{"compound": "Cu2 Si2 U1", "space_group": "P4/nmm", "expt.": "Cu2 Si2 U1 (I4/mmm): band gap 0 eV (a metal, no gap)", "method": "DFT-HSE06", "calculated band gap [eV]": 0.0}
{"compound": "Mg1 O7 Si2 Sn1", "space_group": "C2", "system": "same cell size and shape as MgTiSi2O7", "method": "DFT-r2SCAN", "optical absorption threshold at 10 per micron [eV]": 6.137, "reflectance (589 nm) [%]": 6.971, "index of refraction at 589 nm": 1.718, "Im(ñ) at 589 nm": 0.000, "index of refraction at 193 nm": 2.045, "Im(ñ) at 193 nm": 0.277}
{"compound": "Ba1 Ge4 Ni2 Sr1 Zn2", "space_group": "C222", "system": "under 4 GPa", "method": "DFT-HSE06", "volume [Å³/atom]": 19}
{"compound": "Rh", "method": "DFT (LDA)", "density of states N(E) averaged over approximately E_F ± 0.2 eV [states/eV per atom]": 1.323, "Fermi-surface average of v_F [10⁵ m/s]": 6.080}
{"compound": "Cd1 Pb2 S4 Sn1", "space_group": "R3m", "system": "same cell size and shape as Pb2CdSnSe4", "method": "DFT-PBEsol", "remark": "doubtful", "electron effective mass m* [mₑ]": 0.33}
{"compound": "Al1 Ba2 Nb1 O6", "space_group": "Fm-3m", "system": "(111) in-plane biaxial strain of +2%", "method": "DFT-HSE06", "a [Å]": 8.030, "density [g/cm^3]": 6.296, "average nearest-neighbor distance ⟨d_NN⟩ [Å]": 2.164, "d_min(Ba–first shell) [Å]": 2.806, "longest Ba–X distance (X = first-shell neighbor) [Å]": 2.866, "out-of-plane strain ε_⊥ for the (111) orientation [%]": -0.874}
{"compound": "Ag1 Ba4 Ni1 O8", "space_group": "Cmmm", "system": "ε_[100] = +1%, uniaxial", "method": "DFT-PBEsol", "volume [Å³/atom]": 15}
{"compound": "Cr1 F6 Tl1", "space_group": "R-3", "method": "DFT-HSE06", "bulk modulus K [GPa]": 22}
{"compound": "Gd1 Li3 Sb2", "space_group": "P-3m1", "method": "PET-OMat-S (machine-learned potential)", "bulk modulus K [GPa]": 42}
{"compound": "Al6 Cu1 Pt3 Ti2", "space_group": "Cmmm", "method": "vdW-DF-C09", "volume [Å³/atom]": 15}
{"compound": "Cs1 O2 Y1", "space_group": "P6_3/mmc", "method": "DFT-PBEsol", "volume [Å³/atom]": 20}
{"compound": "La4 O1 Si2", "space_group": "I4/mmm", "method": "DFT-r2SCAN", "density of states N(E) averaged over approximately E_F ± 0.2 eV [states/eV per atom]": 0.948}
{"compound": "Mn3Fe2Ni2", "space_group": "Imm2", "method": "MEAM (force field)", "lowest q = 0 optical phonon frequency ν_opt (minus sign if imaginary) [cm-1]": 75.04}
{"compound": "Al3 In2 P5", "space_group": "R3m", "system": "+2% biaxial (0001) strain at constant perpendicular cell length", "method": "TPSS", "hole effective mass m_h* harmonically averaged over directions [mₑ]": 0.309}
{"compound": "K2H4CoS2O10", "space_group": "P-1", "method": "N12", "enthalpy of formation [eV atom⁻¹]": -1.4}
{"compound": "Zr2NbGe2", "space_group": "P4/mbm", "method": "SevenNet-l3i5 (machine-learned potential)", "bulk modulus K [GPa]": 143}